We ran DFT (r2SCAN) on BaAu$_2$AlGa [P2$_1$/m] (2 + 2 superlattice) and found that its average volume per atom is 22.8 Å³ per atom.
When Zr$_4$Ta$_2$BiSb [P4/mmm] (1 + 1 superlattice) is calculated with PET-MAD-S 1.6 (machine-learned potential), the average volume per atom is 21.7 Å³ per atom.
We ran MACE-MPA-0 (machine-learned potential) on W$_2$Pt$_2$AlCu [P2$_1$/m] (2 + 2 superlattice) and found that its average volume per atom is 14.9 Å³ per atom.
We ran DFT (r2SCAN) on MoRuSi [P$\bar{6}$m2] and found that its average volume per atom is 13.9 Å³ per atom.
When Zr$_6$GeBi$_2$ [P$\bar{6}$] is calculated with PET-MAD-S 1.6 (machine-learned potential), the average volume per atom is 23.0 Å³ per atom.
We ran hybrid DFT (HSE06) on Ti$_2$Ta$_2$NbWCo$_2$ [P$\bar{4}$m2] (1 + 1 superlattice) and found that its average volume per atom is 15.0 Å³ per atom.
We ran DFT-PBEsol on TiNi$_2$Pt$_2$ [P2/m] (1 + 1 superlattice) and found that its average volume per atom is 13.2 Å³ per atom.
When Co$_2$Ag [I4/mmm] is calculated with SevenNet-0 (machine-learned potential) (remark: doubtful: it relaxed to a cell whose proportions differ from the given one's by over 8%), the average volume per atom is 13.1 Å³ per atom.
We ran DFT-PBEsol on Co$_2$CuPtNi$_2$Si$_6$ [Pm] (1 + 1 superlattice) and found that its average volume per atom is 13.1 Å³ per atom.
Experimentally, ZnCN2 (I-42d) has a volume of 13.16 Å³/atom (293 K, diffraction). When ZnCN$_2$ [R$\bar{3}$m] is calculated with r2SCAN+D3(BJ), the average volume per atom is 10.5 Å³ per atom.
We ran SevenNet-l3i5 (machine-learned potential) on Cu2AlFeS4 [I-4] and found that its average volume per atom is 18.6 Å³ per atom.
We ran BEEF-vdW on ZrNbVMn [P4/mmm] (1 + 1 superlattice) and found that its average volume per atom is 16.3 Å³ per atom.
When Os8AlGa [P4/m] (1 + 1 superlattice) is calculated with PET-MAD-S 1.6 (machine-learned potential), the average volume per atom is 14.0 Å³ per atom.
When L10 NiPt is calculated with mBEEF, the average volume per atom is 12.8 Å³ per atom.
Experimentally, KNbO3 (P4mm) has a volume of 12.98 Å³/atom (diffraction). We ran DFT (r2SCAN) on rhombohedral KNbO$_3$ [R3m] and found that its average volume per atom is 13.0 Å³ per atom.
We ran MACE-MPA-0 (machine-learned potential) on Ag$_2$ZnCdInGa [Pm] (2 + 2 superlattice) (remark: doubtful: the cells may differ in a second way, such as a distortion that only some of them made, so their differences needn't come from the stated change) and found that its average volume per atom is 19.5 Å³ per atom.